## TlSbTe₂ (P-1)
HSE06 hybrid DFT results
calculated least direct gap: 0.82 eV
calculated band gap with spin-orbit coupling: 0.60 eV

## Cs₄Au₃I₁₃ (Im-3)
DFT (PBEsol) results
calculated least direct gap: 0.29 eV

## Cu₃VO₄ (I-42m)
HSE06 hybrid DFT results
calculated least direct gap: 2.01 eV
experimental value: optical gap = 1.17 eV (roughly, at an unstated temperature, by diffuse reflectance, on a powder)

## Ag₂VO₂(AsO₄) (P-1)
HSE06 hybrid DFT results
calculated least direct gap: 2.94 eV

## Na5TlO4 (Pmmn)
r2SCAN meta-GGA results
calculated least direct gap: 1.69 eV

## LiMgF₃ (R3c)
HSE06 hybrid DFT results
calculated least direct gap: 10.02 eV
density: 2.93 g/cm³

## RbTaF₆ (Fm-3m)
r2SCAN meta-GGA results
calculated least direct gap: 7.28 eV

## CaAlGeH (P4/nmm)
HSE06 hybrid DFT results
calculated least direct gap: 0.17 eV

## CsLa2Br4Cl (P4/mbm)
HSE06+D3 results
calculated least direct gap: 0.90 eV
density: 5.00 g/cm³
energy above competing phases: 59 meV/atom

## AgRhF₄ (Cmmm)
HSE06 hybrid DFT results
calculated least direct gap: 2.77 eV

## LiNbWO6 (P-421m)
HSE06 hybrid DFT results
calculated least direct gap: 4.01 eV
density: 6.21 g/cm³

## La₆Sn₃Br₂Cl₄ (P3m1)
HSE06 hybrid DFT results
calculated least direct gap: 0.78 eV

## InSeBr (R3m)
HSE06 hybrid DFT results
calculated least direct gap: 2.55 eV

## Ag₃SI (Pmc2₁)
HSE06 hybrid DFT results
calculated least direct gap: 1.70 eV
experimental value: Ag3SI (α, Im-3m): optical gap = 1.47 eV (298 K, quenched, photoacoustic spectroscopy)

## La2GeI2 (P-3m1)
HSE06 hybrid DFT results
calculated least direct gap: 0.77 eV

## RbNaPtAs₂ (Cmcm)
HSE06 hybrid DFT results
calculated least direct gap: 1.65 eV

## Cs2CaZr2F12 (R-3m)
r2SCAN meta-GGA results
calculated least direct gap: 7.56 eV

## KNaThF6 (P-3)
r2SCAN meta-GGA results
calculated least direct gap: 7.51 eV

## LuHf₂TaO₈ (Cmc2₁)
r2SCAN meta-GGA results
calculated least direct gap: 4.47 eV

## scheelite LaNbO₄
HSE06 hybrid DFT results
calculated least direct gap: 5.91 eV
density: 5.81 g/cm³
energy above competing phases: -84 meV/atom
experimental value: LaNbO4 (monoclinic fergusonite, C2/c): band gap = 4.35 eV (powder, UV-vis diffuse reflectance); LaNbO4 (monoclinic, C2/c): density = 5.906 g/cm³ (powder, X-ray density, XRD unit cell)

## Ba2LuSbO6 (Fm-3m), no spin
r2SCAN meta-GGA results
calculated least direct gap: 4.40 eV

## NiO (P6₃/mmc)
r2SCAN meta-GGA results
calculated least direct gap: 2.24 eV
experimental value: NiO (R-3m): band gap = 3.5 eV (4 K, optical reflectivity)

## (P₄S₄)(NH₃)₂ (P1)
r2SCAN+D4 results
calculated least direct gap: 2.74 eV

## PbBrF (Pnma)
HSEsol results
calculated least direct gap: 4.46 eV
density: 7.41 g/cm³
energy above competing phases: 11 meV/atom

## matlockite-type CaBrF
HSE06 hybrid DFT results
calculated least direct gap: 6.40 eV
density: 3.48 g/cm³
energy above competing phases: -3 meV/atom

## SrBiO2Cl (Cmcm)
HSE06 hybrid DFT results
calculated least direct gap: 4.64 eV
experimental value: band gap = 3.5 eV (powder)

## Cu₂CdSnTe₄ (Pmn2₁)
HSE06 hybrid DFT results
calculated least direct gap: 0.76 eV

## CuNiF₅ (P-1)
r2SCAN+U results
calculated least direct gap: 1.12 eV

## CsCdSb (P-6m2)
HSE06 hybrid DFT results
calculated least direct gap: 0.78 eV

## Sr3SnTeS7 (R3c)
r2SCANh results
calculated least direct gap: 3.30 eV
calculated band gap with spin-orbit coupling: 3.28 eV
density: 3.19 g/cm³
energy above competing phases: 83 meV/atom

## Rb4S3 (Pmmm)
HSE06 hybrid DFT results
calculated least direct gap: 2.65 eV

## RhGe₃AsP₂ (Cm)
HSE06 hybrid DFT results
calculated least direct gap: 1.24 eV